DFT results

Calculations on Hf$_{2}$SSe$_{3}$ [P3m1, no. 156] with rev-vdW-DF2 yield an energy of formation of -1.50 eV/atom.
With MACE-MPA-0 (machine-learned potential), we obtain for MnPtAgGa [F$\bar{4}$3m, no. 216] an energy of formation of -0.25 eV/atom.
With PBEsol, we obtain for ScZn$_{2}$Se$_{3}$F [P$\bar{6}$m2, no. 187] an energy of formation of -1.32 eV/atom.
With r2SCAN, we obtain for B1 lanthanum monoselenide an energy of formation of -2.26 eV/atom. Experiment gives it a formation enthalpy of -405 kJ/mol (cubic, 298 K).
With PBEsol, we obtain for PtMg$_{2}$ [Fm$\bar{3}$m, no. 225] an energy of formation of -0.56 eV/atom. When PtMg2 (I4/mcm) is measured, the formation enthalpy is -0.676 eV per atom (at 298 K, by solution calorimetry).
With SevenNet-l3i5 (machine-learned potential), we obtain for LuScN$_{2}$ [P4/mmm, no. 123] an energy of formation of -1.90 eV/atom.
With PET-MAD-S 1.6 (machine-learned potential), we obtain for AlGa$_{3}$N$_{4}$ [Pm, no. 6] an energy of formation of -0.92 eV/atom.
With PBEsol, we obtain for Mn$_{2}$GeB [Pmn2$_{1}$, no. 31] an energy of formation of -0.08 eV/atom.